First-principles data

## melilite-type Sr2CdGe2OS6
r2SCANh results
formation enthalpy: -1.4 eV per atom

## beta-NbPt3
revPBE results
formation enthalpy: -0.7 eV per atom

## B2 nitinol
BEEF-vdW, with its ensemble's spread results
formation enthalpy: -0.3 eV per atom
experiment: formation enthalpy = -0.345 eV/atom (CsCl type, 298 K)

## orthorhombic perovskite sodium manganese trifluoride
PBE+D3 results
formation enthalpy: -2.5 eV per atom

## CrB-type nickel monoboride
HSE06+D3 results
formation enthalpy: -0.3 eV per atom
experiment: formation enthalpy = -46 kJ/mol (quoted from thermochemical reference data)

## Cu2MnIn in Fm-3m
SCAN results
formation enthalpy: -0.1 eV per atom

## strontium peroxide in I4/mmm
vdW-DF2 results
formation enthalpy: -2.2 eV per atom
experiment: formation enthalpy = -633.4 kJ/mol, or -2.188 eV/atom (298 K)

## ThCr2Si2-type BaPd2As2 in I4/mmm
HSE06+D3 results
formation enthalpy: -0.9 eV per atom

## α-P4S3 in Pnma
PET-OMATPES (a learned potential that was trained on r2SCAN), at its own relaxed structure and not DFT's results
formation enthalpy: -0.1 eV per atom
experiment: formation enthalpy = -224.2 kJ/mol, or -0.332 eV/atom (298 K)

## PrScO3 in Pnma
BLYP results
formation enthalpy: -3.6 eV per atom

## full-Heusler Co2TiSi
r2SCAN+D4 results
formation enthalpy: -0.7 eV per atom
experiment: formation enthalpy = -245.6 kJ/mol, or -0.6364 eV/atom (powder, 298 K, high-temperature direct synthesis calorimetry)

## cobalt orthosilicate in Pnma
r2SCAN meta-GGA results
formation enthalpy: -1.9 eV per atom
experiment: formation enthalpy = -1411 kJ/mol, or -2.089 eV/atom (orthorhombic)